Computed values

| compound | space group | experiment | theory | remark | bulk modulus [GPa] |
|---|---|---|---|---|---|
| ordered Si2Sn0.5Ge0.5C | No. 82 | - | PBEsol | - | 122 |
| CrMo3N4 | No. 164 | - | PBE | doubtful | 347 |
| ordered In0.5Ga0.5S0.5Se0.5 | No. 160 | - | PET-OMat-S+D3(BJ) (machine-learned potential) | - | 27 |
| Ge2NbTi | No. 65 | - | PET-OMAD-S (machine-learned potential) | - | 136 |
| GaIn2Sb3 | No. 44 | - | PBEsol | - | 45 |
| Co4CuS8Zn | No. 216 | - | PET-OMat-S (machine-learned potential) | - | 101 |
| zinc metastannate | No. 12 | - | rigid-ion Morse (force field) | - | 143 |
| Au2CuSn3 | No. 164 | - | PET-MAD-S 1.6 (machine-learned potential) | - | 81 |
| ordered GaP0.2As0.8 | No. 160 | - | PBEsol | - | 72 |
| ordered GaAs0.75P0.25 | No. 215 | - | MACE-MPA-0 (machine-learned potential) | - | 71 |
| Al2Bi2O7Rb2 | No. 164 | - | SevenNet-0 (machine-learned potential) | - | 36 |
| AlCo4Fe3 | No. 229 | - | EAM (force field) | - | 169 |
| TaSiC2 | P63mc | - | PBEsol | - | 208 |
| yttrium oxide | No. 167 | Y2O3 (Ia-3): bulk modulus 146 GPa (powder, equation of state) | MACE-MPA-0+D3(BJ) (machine-learned potential) | - | 138 |
| Co2Fe3Ni | No. 123 | - | MEAM (force field) | - | 201 |
| CoPtAl2 | P4/mmm | - | PBE | - | 179 |
| LiGaS2 | P-3m1 | - | PET-OMAD-S (machine-learned potential) | - | 66 |
| ordered ZnS0.5Te0.5 | No. 156 | - | Stillinger-Weber (force field) | - | 95 |
| Sn2AsPCl2 | Pm | - | rVV10 | - | 26 |
| Ta3NbAs3P | C2 | - | PET-MAD-S 1.6 (machine-learned potential) | - | 163 |
| NdMn6SiGe5 | P-6m2 | - | MACE-MPA-0 (machine-learned potential) | - | 110 |
| WMoSi4 | Cmmm | - | MACE-MPA-0 (machine-learned potential) | - | 277 |
| In2TeSe | P63mc | - | SevenNet-l3i5+D3(BJ) (machine-learned potential) | - | 28 |
| Ca2ClF3 | No. 160 | - | PBE | - | 44 |
| Cd4S5TeZn2 | No. 5 | - | PBEsol | - | 61 |
| AgAl2Cu | No. 187 | - | EAM (force field) | doubtful: it relaxed to a cell whose proportions differ from the given one's by over 8% | 103 |
| ordered Al0.75Ga0.25As | No. 215 | - | PBEsol | - | 72 |
| Ru3Ta2Ti | No. 123 | - | PET-OMat-S (machine-learned potential) | - | 233 |
| CuAu-ordered GaAs0.5P0.5 | - | - | GFN1-xTB (tight binding) | - | 63 |
| CaMg3Se4 | No. 221 | - | LDA | - | 64 |
| Mg6As2BiSb | Fmm2 | - | PBE | - | 38 |
| Ge3Pd4Pt2 | No. 38 | - | PET-OMat-S (machine-learned potential) | - | 160 |